- WMoSe2Te2 in P3m1: rev-vdW-DF2 atomic volume 22.9 A^3/atom
- orthorhombic GeScBiTe4 in Cmme: DFT (r2SCAN) atomic volume 31.7 A^3/atom
- trigonal SnHfTl4F12 in P-3m1: MACE-MPA-0 (machine-learned potential) atomic volume 18.5 A^3/atom
- orthorhombic HfCuNaSe3 in Pnma: DFT-PBEsol atomic volume 21.6 A^3/atom; vs experimental value: volume = 22.00 Å³/atom (diffraction)